DFT (PBE) gives intermetallic YV2Fe5Co5 in Imm2, orthorhombic a lattice parameter a of 4.642 Å, a lattice constant b of 8.383 Å and a c-axis length of 8.407 Å.

DFT (PBEsol) predicts that ordered Sn0.25Si0.75 in P-4m2, tetragonal has a lattice parameter a of 4.027 Å, a c-axis length of 5.732 Å, a mass per unit volume of 3.626 g/cc, a mean NN distance of 2.433 Å, a shortest bond length from Si to its first coordination sphere of 2.391 Å and a largest Si–ligand distance in the first coordination shell of 2.556 Å.

DFT (PBEsol) predicts that calcite-type GaBO3 in R-3c (-1.5% uniaxial strain along [1-100]) has a lattice parameter a of 4.544 Å, a c-axis length of 14.23 Å, a mass per unit volume of 4.981 g/cc, a mean NN distance of 1.500 Å, a shortest bond length from Ga to its first coordination sphere of 1.979 Å and a largest Ga–ligand distance in the first coordination shell of 2.007 Å. When unstrained GaBO3 (R-3c) is measured, a = 4.571, c = 14.192 Å (single crystal, 293 K, single-crystal X-ray diffraction).

DFT (PBE) predicts that safflorite (cobalt diarsenide) in Pnnm, orthorhombic (+1% uniaxial strain along [100]) has a lattice parameter a of 5.171 Å, a lattice constant b of 5.901 Å, a c-axis length of 3.100 Å, a mass per unit volume of 7.331 g/cc, a mean NN distance of 2.358 Å and a shortest bond length from Co to its first coordination sphere of 2.358 Å. In the lab, unstrained CoAs2 (orthorhombic, Pnnm) shows a density of 7.2 g/cm³.

DFT (PBEsol) gives FeCoB in Ima2 (+0.75% biaxial strain in the (001) plane) a lattice parameter a of 4.180 Å, a lattice constant b of 5.013 Å, a c-axis length of 4.937 Å, a mass per unit volume of 8.063 g/cc, a mean NN distance of 2.109 Å and a shortest bond length from Fe to its first coordination sphere of 2.129 Å.

DFT (PBEsol) predicts that rock-salt lanthanum monophosphide in Fm-3m, cubic has a lattice parameter a of 5.977 Å, a mass per unit volume of 5.285 g/cc, a mean NN distance of 2.988 Å, a shortest bond length from P to its first coordination sphere of 2.988 Å and a largest P–ligand distance in the first coordination shell of 2.988 Å. Experiment gives it a = 6.02 Å (cubic) and a density of 5.18 g/cm³ (cubic, theoretical density).

DFT (PBEsol) gives In6Se7 in P21/m (at 6 GPa) a lattice parameter a of 9.117 Å, a lattice constant b of 3.922 Å, a c-axis length of 16.80 Å, a mass per unit volume of 7.002 g/cc, a mean NN distance of 2.682 Å and an avg. 1NN shell distance (Se site) of 2.800 Å. In the lab, In6Se7 (P21/m) shows a = 9.433, b = 4.068 Å (300 K, powder X-ray diffraction, on the paper's own axes).

DFT (PBEsol) gives K3Ca2SbO6 in Fddd, orthorhombic (-1.2% uniaxial strain along [010]) a lattice parameter a of 7.224 Å, a lattice constant b of 9.705 Å, a c-axis length of 20.13 Å, a mass per unit volume of 3.909 g/cc, a mean NN distance of 2.240 Å and a shortest bond length from Ca to its first coordination sphere of 2.345 Å.

PBE+D3(BJ) predicts that Ga4TeSe2S in P3m1, trigonal (+0.5% uniaxial strain along [11-20]) has a lattice parameter a of 3.818 Å, a c-axis length of 15.97 Å, a mass per unit volume of 4.898 g/cc, a mean NN distance of 2.472 Å, a shortest bond length from Ga to its first coordination sphere of 2.418 Å and a largest Ga–ligand distance in the first coordination shell of 2.613 Å.

DFT (PBE) predicts that hafnium vanadium gold silicide (HfV2Au4Si4) in Immm, orthorhombic has a lattice parameter a of 3.916 Å, a lattice constant b of 6.692 Å and a c-axis length of 14.00 Å.

rev-vdW-DF2 predicts that GeBi3SbTe7 in P3m1 (-3% biaxial strain in the (0001) plane) has a lattice parameter a of 4.236 Å, a c-axis length of 24.73 Å, a mass per unit volume of 7.405 g/cc, a mean NN distance of 3.035 Å, a shortest bond length from Bi to its first coordination sphere of 3.050 Å and a largest Bi–ligand distance in the first coordination shell of 3.255 Å.

rev-vdW-DF2 predicts that ordered SnS0.5Se0.5 in Pmn2_1, orthorhombic (-1% biaxial strain in the (010) plane) has a lattice parameter a of 4.069 Å, a lattice constant b of 11.58 Å, a c-axis length of 4.371 Å, a mass per unit volume of 5.618 g/cc, a mean NN distance of 2.716 Å and a shortest bond length from Sn to its first coordination sphere of 2.641 Å.

r2SCAN meta-GGA predicts that SnGeO4 in Pnc2 (-1.5% biaxial strain in the (001) plane) has a lattice parameter a of 4.932 Å, a lattice constant b of 4.489 Å, a c-axis length of 5.626 Å, a mass per unit volume of 6.808 g/cc, a mean NN distance of 1.879 Å and a shortest bond length from O to its first coordination sphere of 1.840 Å.

DFT (PBEsol) predicts that ordered CdS0.5Se0.5 in P3m1, trigonal (-0.5% biaxial strain in the (0001) plane) has a lattice parameter a of 4.194 Å, a c-axis length of 20.76 Å, a mass per unit volume of 5.292 g/cc, a mean NN distance of 2.563 Å, a shortest bond length from Cd to its first coordination sphere of 2.522 Å and a largest Cd–ligand distance in the first coordination shell of 2.636 Å.

r2SCAN meta-GGA gives Cu3VSeS3 in R3m, rhombohedral a lattice parameter a of 7.750 Å, a c-axis length of 9.219 Å, a mass per unit volume of 4.330 g/cc, a mean NN distance of 2.248 Å, a shortest bond length from Cu to its first coordination sphere of 2.273 Å and a largest Cu–ligand distance in the first coordination shell of 2.733 Å.

PBE+D3(BJ) predicts that 1T-PtSe2 in P-3m1 (-2.4% uniaxial strain along [1-100]) has a lattice parameter a of 3.713 Å, a c-axis length of 4.870 Å, a mass per unit volume of 9.930 g/cc, a mean NN distance of 2.509 Å, a shortest bond length from Se to its first coordination sphere of 2.509 Å and a largest Se–ligand distance in the first coordination shell of 2.526 Å. When unstrained PtSe2 (1T bulk, P-3m1) is measured, a = 3.727 Å. When unstrained PtSe2 (P-3m1) is measured, the density is 9.53 g/cm³.

DFT (PBE) predicts that indium gallium aluminum antimonide (InGa2Al2Sb5) in Cm, monoclinic (+0.8% biaxial strain in the (010) plane) has a lattice parameter a of 14.89 Å, a lattice constant b of 4.439 Å, a c-axis length of 11.00 Å, a mass per unit volume of 4.810 g/cc, a mean NN distance of 2.720 Å and a shortest bond length from Ga to its first coordination sphere of 2.707 Å.

DFT (PBEsol) gives hafnium chromium nitride (HfCr3N4) in Pm-3m, cubic (remark: not the ground state) a lattice parameter a of 4.251 Å, a mass per unit volume of 8.441 g/cc and a mean NN distance of 2.126 Å.

PBE+D3(BJ) predicts that HfSSe in P-3m1, trigonal has a lattice parameter a of 3.654 Å, a c-axis length of 11.85 Å, a mass per unit volume of 7.019 g/cc and a mean NN distance of 2.601 Å. As measured, it has a = 3.694 Å (CdI2 type).

DFT-LDA gives TiNbSi2 in Pmmm (+3% uniaxial strain along [010]) a lattice parameter a of 3.459 Å, a lattice constant b of 3.852 Å, a c-axis length of 4.379 Å, a mass per unit volume of 5.604 g/cc, a mean NN distance of 2.589 Å and a shortest bond length from Nb to its first coordination sphere of 2.589 Å.

r2SCAN meta-GGA predicts that lithium manganese nitride (Li2MnN2) in P-3m1, trigonal (-1.5% uniaxial strain along [1-100]) has a lattice parameter a of 2.968 Å, a c-axis length of 5.335 Å, a mass per unit volume of 3.917 g/cc, a mean NN distance of 1.929 Å, a shortest bond length from Li to its first coordination sphere of 1.906 Å and a largest Li–ligand distance in the first coordination shell of 1.916 Å.

DFT (PBEsol) predicts that CsCl-type TiZn has a lattice parameter a of 3.099 Å, a mass per unit volume of 6.317 g/cc, a mean NN distance of 2.684 Å, a shortest bond length from Zn to its first coordination sphere of 2.684 Å and a largest Zn–ligand distance in the first coordination shell of 2.684 Å. Experiment gives TiZn (Pm-3m) a = 3.146 Å (B2 (CsCl type)).

PBE+D3(BJ) gives gray selenium (Se) (-2.4% biaxial strain in the (0001) plane) a lattice parameter a of 3.964 Å, a c-axis length of 5.204 Å, a mass per unit volume of 5.556 g/cc, a mean NN distance of 2.457 Å, a shortest bond length from Se to its first coordination sphere of 2.457 Å and a largest Se–ligand distance in the first coordination shell of 2.457 Å. When unstrained Se (hexagonal A8, P3121) is measured, a = 4.366, c = 4.954 Å. When unstrained Se (metallic, P3121) is measured, the density is 4.79 g/cm³ (298 K).

DFT (PBEsol) predicts that PdMnSbBi in P3m1 (-0.75% biaxial strain in the (0001) plane) has a lattice parameter a of 4.148 Å, a c-axis length of 5.588 Å, a mass per unit volume of 9.812 g/cc, a mean NN distance of 2.733 Å, a shortest bond length from Pd to its first coordination sphere of 2.700 Å and a largest Pd–ligand distance in the first coordination shell of 2.888 Å.

DFT (PBE) predicts that lithium silver fluoride (Li4AgF5) in R-3m, rhombohedral (+1% biaxial strain in the (0001) plane) has a lattice parameter a of 2.958 Å, a c-axis length of 38.57 Å, a mass per unit volume of 3.930 g/cc, a mean NN distance of 2.098 Å, a shortest bond length from Ag to its first coordination sphere of 2.508 Å and a largest Ag–ligand distance in the first coordination shell of 2.508 Å.

DFT (PBE) predicts that In5PAs2Sb2 in Imm2, orthorhombic (+1.5% biaxial strain in the (001) plane) has a lattice parameter a of 4.538 Å, a lattice constant b of 22.65 Å, a c-axis length of 6.218 Å, a mass per unit volume of 5.188 g/cc, a mean NN distance of 2.693 Å and a shortest bond length from Sb to its first coordination sphere of 2.839 Å.

DFT (PBEsol) gives Cu3TaSe3S in R3m, rhombohedral a lattice parameter a of 7.793 Å, a c-axis length of 9.801 Å, a mass per unit volume of 6.191 g/cc, a mean NN distance of 2.355 Å, a shortest bond length from S to its first coordination sphere of 2.303 Å and a largest S–ligand distance in the first coordination shell of 2.311 Å.

DFT (PBEsol) gives lead tin oxide (Pb3Sn2O7) in I4/mmm, tetragonal a lattice parameter a of 4.080 Å, a c-axis length of 20.80 Å, a mass per unit volume of 9.315 g/cc, a mean NN distance of 2.170 Å, a shortest bond length from O to its first coordination sphere of 2.040 Å and a largest O–ligand distance in the first coordination shell of 2.062 Å.

PBE+U gives Pb2NiZn7O10 in P3m1 a lattice parameter a of 3.365 Å and a c-axis length of 28.26 Å.

DFT (PBEsol) gives Cd2Hg2SeTe3 in Pm, monoclinic a lattice parameter a of 7.840 Å, a lattice constant b of 4.540 Å, a c-axis length of 7.852 Å, a mass per unit volume of 6.852 g/cc, a mean NN distance of 2.732 Å and a conventional unit-cell parameter β of 109.4 deg.

DFT (PBEsol) predicts that calcium strontium hafnium oxide (CaSrHf2O6) in P4/mmm, tetragonal has a lattice parameter a of 4.077 Å, a c-axis length of 8.152 Å, a mass per unit volume of 7.117 g/cc, a mean NN distance of 2.202 Å, a shortest bond length from Hf to its first coordination sphere of 2.022 Å and a largest Hf–ligand distance in the first coordination shell of 2.054 Å.

DFT-LDA predicts that Mn2FePd3 in Cmmm has a lattice parameter a of 3.815 Å, a lattice constant b of 11.54 Å, a c-axis length of 3.608 Å, a mass per unit volume of 10.14 g/cc, a mean NN distance of 2.614 Å and a shortest bond length from Fe to its first coordination sphere of 2.625 Å.